Computed values

PBEsol run on chalcopyrite ZnSiSb2 (remark: doubtful) finished: mean clamped-ion dielectric constant = 17.50, long-wavelength index of refraction (isotropic average) = 4.183
r²SCAN+D3(BJ) run on trigonal ZrW2O8 in P-3m1, no. 164 finished: maximum zone-centre vibrational frequency of the computational cell = 1052 cm^-1
HSE06 run on trigonal BaLa2O3 in P-3m1, no. 164 finished: formation energy = -2.76 eV per atom
PBEsol run on triclinic AlGaP2Te6Se2 in P1, no. 1 finished: polycrystalline shear modulus in the Voigt-Reuss-Hill approximation = 12.47 GPa, E_VRH = 31.40 GPa, maximum zone-centre vibrational frequency of the computational cell = 389.1 cm^-1, enthalpy of mixing ΔH_mix from the P1 end members AlPTe3Se and GaPTe3Se = -0.023 meV/atom, ν (Hill average) = 0.259, aggregate compressional wave velocity V_P = 2.749 km s⁻¹
PBEsol run on tetragonal Ta4NiAl in I422, no. 97 finished: ρ_0λ within the basal plane = 11.66 10⁻¹⁶ Ω m², product of resistivity and electron mean free path along the c direction = 10.97 10⁻¹⁶ Ω m², ν (Hill average) = 0.378, aggregate compressional wave velocity V_P = 4.468 km s⁻¹, transverse wave speed c_T in a polycrystalline solid = 1.978 km s⁻¹, Debye temperature (elastic) = 263.8 K
r2SCAN run on monoclinic MgPb5SSe5 in P2/m, no. 10, +4.5% biaxial (001) strain at constant perpendicular cell length finished: softest optical mode frequency at q = 0 (negative if unstable) = -69.81 cm^-1
GW (G0W0@HSE06) run on trigonal BaCu2Se2 in P-3m1, no. 164 finished: theoretical direct gap E_g,dir = 1.514 eV; vs lab value: BaCu2Se2 (Pnma): band gap 1.8 eV (powder, 295 K, diffuse reflectance)
LDA run on trigonal TiHf3Mo2C3 in P3m1, no. 156 finished: electronic density of states near the Fermi level (within about 0.2 eV) = 0.981 states/eV per atom
r2SCAN run on monoclinic Mg4ZnCdS6 in C2/m, no. 12, pressurized to 5 GPa finished: unit-cell edge length a = 18.84 angstrom, cell length b = 3.632 angstrom, c-axis length = 6.301 angstrom, density = 3.820 g/cm3, average nearest-neighbor distance = 2.550 angstrom, shortest center-to-vertex distance in the Zn coordination polyhedron = 2.537 angstrom
r²SCAN+D3(BJ) run on LiAgS in Pmn21 finished: static dielectric constant = 11.3
LDA run on hexagonal CaO in P63/mmc, no. 194, biaxially strained by +1.5% in the (0001) plane finished: theoretical band gap = 2.93 eV; vs lab value: unstrained CaO (Fm-3m): band gap 6.9 eV (direct, optical)
r²SCAN+rVV10 run on rhombohedral GeSc2Te4 in R3m, no. 160 finished: theoretical band gap = 0.00 eV
optB88-vdW run on tetragonal TiTa2Mn3 in P4/mmm, no. 123 (remark: doubtful: it includes the strain energy of another functional's geometry) finished: formation energy = -0.32 eV per atom
r2SCAN run on triclinic Ba2Ga2TaNbO10 in P-1, no. 2 finished: maximum distance from Nb to its first-shell neighbors = 2.020 angstrom
HSE06 run on tetragonal SrPdAlSi2 in I-4m2, no. 119 finished: electronic density of states near the Fermi level (within about 0.2 eV) = 0.198 states/eV per atom
HSE06 run on tetragonal In2SbBi in I-42d, no. 122 finished: mean atomic volume = 36.7 Å^3/atom
PET-OMat-S+D3(BJ) (machine-learned potential) run on tetragonal GaNbO4 in I-4m2, no. 119 (remark: without LO-TO splitting) finished: maximum zone-center phonon frequency (no LO-TO splitting) = 663 cm^-1
PBEsol run on orthorhombic CsMg2Cd2As3 in Pmmm, no. 47 finished: softest optical mode frequency at q = 0 (negative if unstable) = 39.51 cm^-1
GFN1-xTB (tight binding) run on monoclinic SiC in C2/m, no. 12, -2.4% uniaxial deformation along [100] finished: theoretical band gap = 0.69 eV; vs lab value: unstrained SiC (6H, P63mc): band gap 3.0 eV (UV-Vis-NIR transmission)
PBEsol run on orthorhombic ordered Cd0.2Hg0.8S in Imm2, no. 44 finished: bulk elastic modulus = 61 GPa
HSE06+D3(BJ) run on trigonal W3S5Se in P3m1, no. 156 finished: mean atomic volume = 17.1 Å^3/atom
rVV10 run on monoclinic ordered CaI1.25Cl0.75 in Cm, no. 8 finished: formation energy = -2.21 eV per atom
PBEsol run on hexagonal LiVO2 in P63/mmc, no. 194 (remark: without LO-TO splitting) finished: maximum zone-center phonon frequency (no LO-TO splitting) = 786 cm^-1
PBEsol run on orthorhombic TiIn in Pmma, no. 51 finished: bulk elastic modulus = 104 GPa